DFT results

CdHgBeTe3 [No. 156], (11-20)-oriented surface, 4.5 Å thick film; PBE; ionization energy 5.43 eV
ScNbSi2 [No. 26]; r2SCAN; volume 16.3 Å³/atom
HfGeSiN4 [No. 24]; MACE-MPA-0 (machine-learned potential) (remark: doubtful: it relaxed to a cell whose proportions differ from the given one's by over 8%); volume 11.7 Å³/atom
ordered Si0.75Ge0.25 [No. 44], P at the Ge position, substituted fraction x = 1/8; PBE; calculated gap between filled and empty levels 0.000 eV
ordered Sc0.4In0.4Al0.2N [No. 12], (100)-oriented surface, 13.7 Å thick film; r2SCAN; work function 5.15 eV
alpha-Sn [No. 227]; PET-OMAD-S (machine-learned potential); highest zone-centre vibration of the computed cell 183.2 cm⁻¹
scheelite-type HfGeO4, Sc at the Hf position, substituted fraction x = 1/4; r2SCAN; substitution energy 3.03 eV
Sb2S3 [No. 62]; r²SCAN+D3(BJ) (remark: doubtful: it includes the strain energy of another functional's geometry); formation energy -0.37 eV/atom; vs expt.: formation enthalpy = -36 kcal/mol, or -0.312 eV/atom (298 K)
PtPdSe4 [No. 14]; PBEsol; lattice constant a 5.737 Å; lattice constant b 5.866 Å; lattice constant c 7.758 Å; density 7.854 g/cm³; mean distance to the nearest neighbour 2.421 Å; β of the conventional cell 90.67 °
ordered In0.75Ga0.25Te [No. 63]; LDA (remark: doubtful: it includes the strain energy of another functional's geometry); formation energy -0.20 eV/atom
ScInO3 [No. 161]; SevenNet-l3i5+D3(BJ) (machine-learned potential); volume 12.4 Å³/atom
ordered AlAs0.5P0.5 [No. 115]; MS2; energy of mixing from AlAs and AlP in the F-43m structure 8.021 meV/atom
In6S7 [No. 11]; PET-OMat-S (machine-learned potential); volume 24.1 Å³/atom; vs expt.: volume = 22.86 Å³/atom (diffraction)
Sc4PdPt3Sb4 [No. 215]; MACE-MPA-0 (machine-learned potential); volume 21.6 Å³/atom
Ga3PSb2 [P3m1], neutral Ga interstitial, 24-atom cell, from the pure elements; LDA (remark: doubtful: it includes the strain energy of another functional's geometry); formation energy 1.59 eV
Sn3H, two-dimensional crystal, F substituted for the outermost H atoms; MS2; calculated band gap 0.00 eV
WAsBr [Pm]; LDA; density of states within about 0.4 eV of the Fermi level 0.448 states/eV per atom
CrB-type CaSi, (001)-oriented surface, 15.6 Å thick film; PBE; work function 3.22 eV
wurtzite GaAs [No. 186], (10-10)-oriented surface, 3.4 Å thick film; LDA; electron affinity 3.75 eV; vs expt.: GaAs (cubic, F-43m): electron affinity = 4.07 eV
Heusler Ni2MnSn, Sb at the Sn position, dopant: Sb, 25%; r2SCAN; density of states within about 0.4 eV of the Fermi level 0.546 states/eV per atom; spin polarisation near the Fermi level -29.67 %; net spin moment of the cell 17.87 μB; largest spin moment on one atom 3.921 μB
Ge3C [No. 160], (11-20)-oriented surface, 5.4 Å thick film; PBEsol; surface energy 0.80 J/m2
ordered In0.6Al0.4As0.2Sb0.8 [No. 8], Cd at the In position (site 2 of 3), substituted fraction x = 1/9; PBE; lattice constant a 14.96 Å; lattice constant b 4.440 Å; lattice constant c 11.05 Å; mean distance from the doped site to its 4 nearest neighbours 2.790 Å; change in volume per atom -0.923 %
GaAl2P3 [No. 156], (11-20)-oriented surface, 7.7 Å thick film; PBEsol; surface energy 0.94 J/m2
Zr3Ti4NbN8 [No. 6]; MACE-MPA-0 (machine-learned potential); formation energy -1.62 eV/atom